Calculated properties

triclinic Sc3CuO6 (space group P-1), (010)-plane biaxial strain: -1.5% by DFT (PBEsol) → total energy per atom referenced to zero strain 5.283 meV/atom, average in-plane stress (σ_xx + σ_yy)/2 (tensile > 0) -5.385 GPa
rhombohedral Ga3Al2PAs4 (space group R3m), in the In3Al2PAs4 lattice by hybrid DFT (HSE06) → calculated bandgap energy 0.88 eV
CsCuC2 (space group P42/mmc), -0.75% uniaxial strain along [110] by hybrid DFT (HSE06) → calculated minimum direct band gap 2.855 eV
trigonal BaMg2N2 (space group P-3m1), under 9 GPa pressure by DFT (PBEsol) → average volume per atom 14.3 Å^3/atom
rhombohedral MgCd3Zn3S7 (space group R3m) by revM11 (remark: doubtful: the k-mesh, or the interpolation on it, may be too coarse) → calculated minimum direct band gap 11.69 eV
rhombohedral Sr4N2ClI (space group R-3m) by DFT (PBEsol) → average volume per atom 24.3 Å^3/atom
trigonal Ga8TeSe7 (space group P3m1), -0.75% strain applied along the [11-20] axis by rVV10 → total energy per atom referenced to zero strain 0.354 meV/atom, σ (uniaxial, tension positive) -0.575 GPa
SrYRu2Ge2 (space group P4mm) by PET-OMAD-S (machine-learned potential) → G_H 41.03 GPa, polycrystalline Young's modulus (Hill) 101.0 GPa, second-order elastic constant C11 155.0 GPa, second-order elastic constant C12 49.47 GPa, second-order elastic constant C13 39.90 GPa, second-order elastic constant C33 60.82 GPa
rock-salt SrO by revTPSS → average volume per atom 17.4 Å^3/atom [experiment: volume = 17.18 Å³/atom (diffraction)]
rhombohedral RbNaCdSnCl6 (space group R3) by DD-r2SCANH → calculated bandgap energy 4.61 eV
tetragonal RuCuGa2 (space group P4/mmm), in the RuIrGa2 lattice by DFT (PBEsol) → average DOS within approximately ±0.2 eV of the Fermi level 0.486 states/eV per atom
tetragonal Cu2CdI4 (space group I-42m) by DFT (PBEsol) → calculated bandgap energy 1.27 eV
rhombohedral Sc3InYN5 (space group R3m) by hybrid DFT (HSE06) → calculated bandgap energy 1.48 eV
hexagonal ScTa3Zr2 (space group P-62m) by DFT (PBEsol) → formation energy per atom 0.24 eV per atom
rhombohedral Mo2Cr3Fe (space group R-3m), +3% strain applied along the [11-20] axis by DFT (r2SCAN) → lowest q = 0 optical phonon frequency ν_opt (minus sign if imaginary) 115.4 cm-1
monoclinic HfZrMg10 (space group C2/m) by DFT (PBEsol) → average DOS within approximately ±0.4 eV of the Fermi level 0.655 states/eV per atom, maximum phonon frequency at Γ (simulation cell) 273.5 cm-1, energy of mixing ΔE_mix (reference states: HfMg5 and ZrMg5, both in space group Cmmm) 0.281 meV/atom
orthorhombic Sr2IrRuFe2Si4 (space group C222) by DFT (r2SCAN) → magnetization M 0.29 Bohr magnetons per atom
CuCoZnGa (space group F-43m) by DFT (PBEsol) → average DOS within approximately ±0.2 eV of the Fermi level 0.590 states/eV per atom, avg. Fermi velocity v_F 5.081 10⁵ m/s, spin polarisation in the vicinity of the Fermi level -14.08 %, G_H 41.59 GPa, polycrystalline Young's modulus (Hill) 114.9 GPa, second-order elastic constant C11 171.4 GPa
D03 Fe3Ga, under 2 GPa pressure by DFT (PBEsol) → lowest q = 0 optical phonon frequency ν_opt (minus sign if imaginary) 218.8 cm-1
orthorhombic Co2Al2SiGe (space group Imma) by DFT (r2SCAN) → magnetization M 0.17 Bohr magnetons per atom
tetragonal K2SeCl4 (space group I4/mmm) by LDA (VWN) → calculated minimum direct band gap 2.137 eV
BaTi2P2 (space group I4/mmm) by DFT (PBEsol) → second-order elastic constant C33 100.2 GPa, second-order elastic constant C44 45.13 GPa, unscreened plasma energy averaged over polarisation directions 3.553 eV, in-plane Drude plasma frequency 3.706 eV, ħω_p,c 3.225 eV, (ρλ)_avg over directions 13.51 10⁻¹⁶ Ω m²
orthorhombic TiMo2TaSi4 (space group Pmm2), +1.5% strain applied along the [010] axis by DFT (r2SCAN) (remark: without LO-TO splitting) → highest-frequency Γ mode without LO–TO splitting 410 cm-1
rhombohedral BaRhSi2 (space group R-3m) by DFT (LDA) → calculated bandgap energy 0.00 eV
V2CSn (space group R-3m) by optB86b-vdW → formation energy per atom -0.39 eV per atom
orthorhombic Fr2Mn2BrCl5 (space group Amm2), +2.4% strain applied along the [100] axis by hybrid DFT (HSE06) (remark: not the ground state) → longest center-to-vertex distance in the Br coordination polyhedron 2.731 Å
trigonal Ni2Sn3 (space group P-3m1), in the Ni2In3 lattice by DFT (PBEsol) (remark: without LO-TO splitting) → highest-frequency Γ mode without LO–TO splitting 193 cm-1
trigonal In5GaP5As (space group P3m1), (11-20)-plane biaxial strain: -2% by GFN1-xTB (tight binding) → total energy per atom referenced to zero strain 7.073 meV/atom, average in-plane stress (σ_xx + σ_yy)/2 (tensile > 0) -2.203 GPa
hexagonal Cu6GaGe (space group P-6m2) by DFT (LDA) → average DOS within approximately ±0.2 eV of the Fermi level 0.305 states/eV per atom
rhombohedral Sc2In2AlN5 (space group R-3m) by DFT (PBEsol) → formation energy per atom -0.95 eV per atom
tetragonal SrZn2 (space group I41/amd) by DFT (PBEsol) → calculated bandgap energy 0.00 eV
orthorhombic Zr5Ru (space group Cmmm) by DFT (r2SCAN) → lowest q = 0 optical phonon frequency ν_opt (minus sign if imaginary) 75.53 cm-1